Calculated properties

Crystal & Symmetry & System & Method & Remark & Calculated bandgap energy [eV] & measured \\
\hline
AuInTe₄ (gold indium telluride) & C2/m & - & HSE06 & - & 0.00 & - \\
zinc-blende InSb & F-43m & - & HSE06 & - & 0.33 & band gap = 0.17 eV (zinc blende, 300 K, infrared absorption) \\
intermetallic V₃Ru & Immm & - & r2SCAN & - & 0.00 & - \\
BaGa₂O₄ (barium gallium oxide) & Fd3̄m & - & HSE06 & - & 3.07 & - \\
intermetallic MoAl & Cmmm & using the NbAl cell parameters & HSE06 & - & 0.00 & - \\
S6 Si2 Ti1 & P3̄1m & - & LAK & - & 0.00 & - \\
Cl1 I3 S4 Sb4 & Cm & - & GW (G0W0 from r²SCAN) & - & 1.66 & - \\
rhombohedral BaTiO3 & R3m & -0.8% uniaxial strain along [1-100] & ωB97X & - & 8.65 & BaTiO3 (P4mm): band gap = 3.2 eV (undoped) \\
S3 Se3 Ti1 Zr2 & P3m1 & using the HfZr₂S₃Se₃ cell parameters & HSE06+D3(BJ) & - & 0.88 & - \\
In5As2Sb3 & Imm2 & -3% biaxial strain in the (001) plane & HISS & - & 0.45 & unstrained InAs0.4Sb0.6 (alloy, F-43m): optical gap = 0.1 eV (298 K, approximate composition of gap minimum; may be raised by Moss-Burstein shift, optical absorption) \\
Ga3 Li3 Pd1 Pt2 Zr3 & Imm2 & - & DD-PBE0 & - & 1.35 & - \\
beta-InSe & - & +1% uniaxial deformation along [112̄0], cell otherwise fixed & RS-DDH & - & 1.19 & InSe (P63/mmc): band gap = 1.34 eV (as the energy of the lowest free exciton, at 17 K, by optical absorption, on a single crystal) \\
Ge1 P1 Ta1 & P4/nmm & - & HSE06 & - & 0.00 & - \\
Ag2 Ge1 In2 O6 & C2/m & - & HSE06 & - & 1.96 & - \\
hafnon (HfSiO₄) & - & 5 GPa & PBE0 & - & 8.26 & HfSiO4 (amorphous) at ambient pressure: band gap = 6.0 eV \\
CaPdO3 & Cmcm & - & HSE06 & - & 2.50 & - \\
intermetallic LaAuZnGa₂ & I4̄m2 & using the LaCuZnGa₂ cell parameters & PBEsol & - & 0.00 & - \\
AgAlSe₂ (silver aluminum selenide) & P3m1 & - & HSE06 & - & 1.85 & AgAlSe2 (I-42d): band gap = 2.55 eV \\
intermetallic Zr₂VCr & R3̄m & using the Zr₂VMo cell parameters & LDA & - & 0.00 & - \\
Lu₃Ni₂O₆ (lutetium nickel oxide) & I4/mmm & - & HSE06 & - & 0.00 & - \\
intermetallic BaCu₂ & P6/mmm & - & mBEEF & - & 0.00 & - \\
Cs₂SnPbSb₂ (cesium tin lead antimonide) & Pm & - & r2SCAN & - & 0.50 & - \\
YIn4GaN6 & C2/m & - & RS-DDH & - & 0.90 & - \\
Al1 B1 P2 & P3m1 & uniaxial strain ∥ [11̄00]: +1.5% & HSE06 & - & 1.16 & - \\
Na₂MgCl₄ (sodium magnesium chloride) & Cmmm & - & GW (G0W0 from HSE06) & - & 8.67 & - \\
Ba₂AuP (barium gold phosphide) & Fm3̄m & +1.5% equibiaxial strain in (111) & PBEsol+D3 & - & 0.50 & - \\
PtNi₃S₆ (platinum nickel sulfide) & R3 & - & PBEsol+DMFT & - & 0.00 & - \\
Cl6 Pb1 Rb1 Sb1 & P312 & 1 GPa & HSE06 & - & 3.79 & - \\
MgCdZnTe₃ (magnesium cadmium zinc telluride) & Imm2 & - & AM05 & - & 1.27 & - \\
B4PAsSb2 & I-42m & -1.5% biaxial strain in the (001) plane & r2SCAN & - & 0.76 & - \\
Mg3Zn2CdCl6 & C2/m & - & HSE03 & doubtful: the cells may differ in a second way, such as a distortion that only some of them made, so their differences needn't come from the stated change & 0.70 & - \\
InGaAl₂N₄ (indium gallium aluminum nitride) & I4̄2m & -1.2% equibiaxial strain in (001) & HSE06 & - & 3.17 & - \\